First-principles data

formula & symmetry & case & experiment & functional & remark & result \\
\hline
monoclinic ordered AgInSe0.5S1.5 & No. 5 & +0.5% biaxial strain in the (001) plane & - & HSE06 & - & calculated lowest direct band-gap energy E_dir 1.372 eV; strain energy per atom 0.256 meV/atom; mean biaxial stress (tension positive) 0.316 GPa \\
infinite-layer CuSrO2 & No. 123 & +2.25% uniaxial strain along [100] & - & PET-OMAD-S (machine-learned potential) & - & mean atomic volume 13.0 Å³ per atom \\
Ir2CoAl3 & P4/mmm & - & - & PET-OMat-S (machine-learned potential) & without LO-TO splitting & maximum zone-center phonon frequency (no LO-TO splitting) 418 1/cm \\
IrCuAl2 & Fm-3m & - & - & LDA & - & mean atomic volume 13.0 Å³ per atom \\
tetragonal NiCoLaAs2 & No. 119 & -1% uniaxial strain along [001] & - & optB86b-vdW & - & mean atomic volume 17.1 Å³ per atom \\
monoclinic Ac4N2Se3 & No. 12 & on the lattice of Ac4N2S3 & - & r2SCAN & without LO-TO splitting & maximum zone-center phonon frequency (no LO-TO splitting) 545 1/cm \\
tetragonal YSrNO & No. 123 & - & - & PBEsol & - & enthalpy of formation -2.20 eV atom⁻¹ \\
tetragonal Bi2Ca2Sr2S & No. 139 & -3% uniaxial strain along [001] & - & HSE06 & without LO-TO splitting & maximum zone-center phonon frequency (no LO-TO splitting) 381 1/cm \\
tetragonal KBO2 & No. 122 & - & KBO2 (R-3c): volume = 14.37 Å³/atom (diffraction) & SevenNet-0 (machine-learned potential) & - & mean atomic volume 10.4 Å³ per atom \\
InGaAl2Sb4 & P-4m2 & - & - & PET-MAD-S 1.6 (machine-learned potential) & - & arithmetic mean of the Voigt and Reuss shear moduli 24.75 GPa; modulus of elasticity (Hill average) 63.36 GPa; stiffness matrix element C11 86.49 GPa; stiffness matrix element C12 20.80 GPa; stiffness matrix element C13 36.86 GPa; stiffness matrix element C33 70.28 GPa \\
monoclinic SnSc2Se4 & No. 12 & - & - & SOGGA & - & enthalpy of formation -1.28 eV atom⁻¹ \\
rhombohedral CsN3 & No. 166 & - & - & PET-MAD-S 1.6 (machine-learned potential) & - & arithmetic mean of the Voigt and Reuss shear moduli 2.23 GPa; modulus of elasticity (Hill average) 6.29 GPa; stiffness matrix element C11 15.84 GPa; stiffness matrix element C12 5.87 GPa; stiffness matrix element C13 12.02 GPa; stiffness matrix element C33 26.57 GPa \\
hexagonal Ag2Pt3Ba & No. 191 & - & - & OFR2 & - & DOS within ~0.2 eV of EF 0.333 states/eV per atom \\
tetragonal Fe3MoSi2 & No. 123 & -0.8% uniaxial strain along [001] & - & MACE-MPA-0 (machine-learned potential) & - & mean atomic volume 11.0 Å³ per atom \\
monoclinic CuGe2As3 & No. 9 & - & - & MACE-MPA-0 (machine-learned potential) & - & arithmetic mean of the Voigt and Reuss shear moduli 19.01 GPa; modulus of elasticity (Hill average) 51.08 GPa; Poisson's ratio (Voigt–Reuss–Hill average) 0.344; longitudinal wave speed cL in a polycrystal 3.867 km s⁻¹; transverse acoustic velocity vT in polycrystalline form 1.888 km s⁻¹; elastic-constant Debye temperature TD 223.7 K \\
MgY3N & Pm-3m & - & - & WC & - & DOS within ~0.2 eV of EF 1.084 states/eV per atom \\